pseudowollastonite-type BaGeO3 (#15) by r²SCANh (remark: without LO-TO splitting) → ω_max(Γ) 884 1/cm
Hf3ZrO8 (P1) by r²SCAN (remark: without LO-TO splitting) → ω_max(Γ) 765 1/cm
forsterite (Mg2SiO4) by r²SCAN0 (remark: without LO-TO splitting) → ω_max(Γ) 1016 1/cm [experiment: highest zone-centre phonon 987 cm⁻¹ (single crystal, infrared reflectivity)]
Ge8Se7S (P-1) by r²SCAN+rVV10 (remark: without LO-TO splitting) → ω_max(Γ) 286 1/cm
TiFe3Bi3BaO12 (#146) by r²SCAN+U (remark: without LO-TO splitting) → ω_max(Γ) 757 1/cm
Ga2CaO4 (#4) by r²SCAN+rVV10 (remark: without LO-TO splitting) → ω_max(Γ) 789 1/cm
MgRa2O3 (#71) by r²SCAN+rVV10 (remark: without LO-TO splitting) → ω_max(Γ) 464 1/cm
Zr2CaBaO6 (#107) by HSE (remark: without LO-TO splitting) → ω_max(Γ) 829 1/cm
CrMgO4 (#12) by HSE (remark: without LO-TO splitting) → ω_max(Γ) 1059 1/cm
V4Ni2O9 (#9) by HSE (remark: without LO-TO splitting) → ω_max(Γ) 830 1/cm
AlSiCN (#31) by r²SCAN (remark: without LO-TO splitting) → ω_max(Γ) 860 1/cm
Nb6SrO16 (#38) by r²SCANh (remark: without LO-TO splitting) → ω_max(Γ) 892 1/cm
pyrochlore Hf2La2O7 by r²SCAN (remark: without LO-TO splitting) → ω_max(Γ) 758 1/cm [experiment: highest zone-centre phonon 755 cm⁻¹ (pyrochlore, powder, highest Raman-active mode, F2g, Raman spectroscopy)]
VCs3F8 (#186) by r²SCAN+U (remark: without LO-TO splitting) → ω_max(Γ) 670 1/cm
Zn2SiO4 phase II by r²SCAN (remark: without LO-TO splitting) → ω_max(Γ) 926 1/cm
BiTiNbO6 (Pna21) by HSE (remark: without LO-TO splitting) → ω_max(Γ) 890 1/cm
beta-TiAl2O5 (#63) by r²SCAN (remark: without LO-TO splitting) → ω_max(Γ) 896 1/cm
Zr3Zn2O8 (#186) by r²SCANh (remark: without LO-TO splitting) → ω_max(Γ) 682 1/cm
Zn2La2O5 (#62) by HSE (remark: without LO-TO splitting) → ω_max(Γ) 601 1/cm
tetragonal CsN3 by r²SCANh (remark: without LO-TO splitting) → ω_max(Γ) 2117 1/cm [experiment: highest zone-centre phonon 2022 cm⁻¹ (azide antisymmetric stretch (nu3), infrared active)]
SnK4Se4 (#62) by r²SCAN+rVV10 (remark: without LO-TO splitting) → ω_max(Γ) 258 1/cm
Ti10SrK2O22 (#8) by r²SCANh (remark: without LO-TO splitting) → ω_max(Γ) 985 1/cm
LaOSe (Cmce) by HSE06+D3 (remark: without LO-TO splitting) → ω_max(Γ) 504 1/cm
Ta3LaO9 (#62) by r²SCANh (remark: without LO-TO splitting) → ω_max(Γ) 920 1/cm
orthorhombic W3Sc2O12 by r²SCANh (remark: without LO-TO splitting) → ω_max(Γ) 1049 1/cm
Ti2Si2O7 (#12) by r²SCAN (remark: without LO-TO splitting) → ω_max(Γ) 1185 1/cm
AlAcO3 (#221) by r²SCAN (remark: without LO-TO splitting) → ω_max(Γ) 591 1/cm
wurtzstannite ZnCu2GeS4 by r²SCANh (remark: without LO-TO splitting) → ω_max(Γ) 398 1/cm
RbIn3S5 (P2/m) by HSE (remark: without LO-TO splitting) → ω_max(Γ) 352 1/cm
VMn2O5 (#62) by r²SCAN+U (remark: without LO-TO splitting) → ω_max(Γ) 926 1/cm
AlIn2N3 (#36) by r²SCAN (remark: without LO-TO splitting) → ω_max(Γ) 696 1/cm
SrTaF7 (P21/m) by r²SCAN (remark: without LO-TO splitting) → ω_max(Γ) 661 1/cm